Computed values

PtAg5 (110) surface (P4/mmm), film 8.0 angstroms in thickness by r2SCAN+SOC (remark: doubtful: it includes the strain energy of another functional's geometry) => surface energy 1.16 J/m2
Mn2Ga2S5 (P-3m1), neutral Ga-site vacancy (V_Ga), supercell of 36 atoms by rVV10 (remark: not the ground state; doubtful: the moment doesn't fit the electron count, so bands are partly filled on this k-mesh) => density of states within about 0.4 eV of the Fermi level 0.338 states/eV per atom, spin polarisation near the Fermi level 34.31 %, net spin moment of the cell 36.25 μB, largest spin moment on one atom 4.215 μB
Ru2Co (P-6m2) by BLYP => net moment 0.36 μB/atom
YTi2Co3 (P4/mmm), (110) surface, 4.2 Å film by HSE => density of states within about 0.2 eV of the Fermi level 0.782 states/eV per atom
Zr5NiZn4 (110) surface (P4/mmm), film 9.2 angstroms in thickness by SevenNet-0 (machine-learned potential) => surface energy 1.44 J/m2
MgPbSnSe3 (11-20) surface (P3m1), film 4.1 angstroms in thickness by HISS => electron affinity 2.91 eV
Zr2NbAu (110) surface (P4/mmm), film 7.3 angstroms in thickness by HSE03 => calculated band gap 0.00 eV
Sr2Cu2ZnO2Se2 (100) surface (I4/mmm), film 8.1 angstroms in thickness by HSE => electron affinity 2.98 eV
BeZn4Te5 (I-4) by GGA-PBEsol => volume 26.6 Å³/atom
Y2Sb (110) surface (Pnma), film 7.6 angstroms in thickness by r²SCAN => mean distance to the nearest neighbour 3.079 Å, distance between the film's outermost nuclei 6.721 Å, shortest distance between two atoms 3.035 Å
PbS (010) surface (P2_1/m), film 6.0 angstroms in thickness by GGA-PBEsol => ionization energy 5.26 eV; vs expt.: PbS (Fm-3m): ionisation energy = 5 eV (photoemission threshold)
TiNiSi4 (C2/m), neutral B at an interstitial site (B_i), supercell of 36 atoms by r²SCAN => largest shift of a host atom 0.130 Å
GdHg, (110) film, about 13 Å thick by r²SCAN => net moment 3.94 μB/atom
Sc4RuCu2Ga (R-3m) by r²SCAN => volume 17.2 Å³/atom
AgSn2 (I4/mmm), neutral Sn-site vacancy (V_Sn), supercell of 27 atoms by r2SCAN+SOC => density of states within about 0.4 eV of the Fermi level 0.388 states/eV per atom
trigonal GeSb4Te7, Cd at the Sb position (Cd_Sb) (site 1 of 2), 1 out of 16 by LDA (remark: doubtful: it includes the strain energy of another functional's geometry) => substitution energy -0.28 eV
Sn4BiTe5 (I4/m) by GGA-PBEsol (remark: without LO-TO splitting) => top optical phonon 105 cm-1
Pt2MgGa2 (Cm) by PET-OMat-S (machine-learned potential) => energy of mixing from Pt2Mg3 and Pt2Ga3 in the P-3m1 structure -57.56 meV/atom
PbO (Pnma), 2D form, 1-layer by r2SCAN+rVV10 => electron affinity 2.21 eV
Y5Sc4In4 (101) surface (I4/m), film 13.2 angstroms in thickness by LDA => calculated band gap 0.00 eV
Ca2Ni2OF11 (P1), well-separated dopants by MACE-MPA-0 (machine-learned potential) => interaction energy of the pair (negative for attraction) 0.008 eV
PdSe2 (Pa-3) by HSE => calculated band gap 0.00 eV; vs expt.: PdSe2 (layered pentagonal, Pbca): band gap = 0.49 eV (300 K, photoconductor spectral response)
LaAg4Al2 (I4/mmm) by GGA-PBEsol => density of states within about 0.2 eV of the Fermi level 0.397 states/eV per atom, shear modulus (Hill average) 36.04 GPa, Young's modulus (Hill average) 96.38 GPa, elastic constant C11 157.7 GPa, elastic constant C12 84.74 GPa, elastic constant C13 52.23 GPa
ordered Hf0.5Ti0.25Zr0.25O2 (I-4), neutral Zr-on-Hf antisite (Zr_Hf) (8-fold site), 48-site supercell, all Δμ = 0 relative to the elemental phases by r2SCAN+D3(BJ)-ATM (remark: doubtful: it includes the strain energy of another functional's geometry) => defect formation energy 0.11 eV
VB3 (C2/m) by PET-OMat-S (machine-learned potential) => shear modulus (Hill average) 231.7 GPa, Young's modulus (Hill average) 534.6 GPa, Poisson's ratio (Hill average) 0.153, longitudinal speed of sound in a polycrystal 11.29 km/s, transverse speed of sound in a polycrystal 7.226 km/s, elastic Debye temperature 1192 K
Ni2Cu3Al4In (Cm) by HSE => density of states within about 0.4 eV of the Fermi level 0.228 states/eV per atom
SrPdCuGe2 (100) surface (I-4m2), film 6.5 angstroms in thickness by r2SCAN+SOC => density of states within about 0.2 eV of the Fermi level 0.600 states/eV per atom
CaF2 (Fm-3m) by TASK => calculated widest gap near the Fermi level 10.31 eV, calculated gap between filled and empty levels 10.31 eV; vs expt.: band gap = 12.2 eV
Mg2SiO4 (Cmc2_1), W at the Si position (W_Si), 1 out of 10 by HSE (remark: doubtful: the run may have ended in a false, metastable or unconverged electronic or spin state) => substitution energy 3.74 eV
ordered InAs0.25Sb0.75 (I-42m), neutral As-site vacancy (V_As), 32-site supercell, all Δμ = 0 relative to the elemental phases by r²SCAN (remark: doubtful) => defect formation energy 2.63 eV
RuIr2Co (I4/mmm) by vdW-DF2 (remark: doubtful: the cells may be in different spin or electronic states, so their differences needn't come from the stated change) => largest spin moment on one atom 0.000 μB
TiSiO4 (I4_1md) by DD-RSH-CAM => calculated band gap 4.43 eV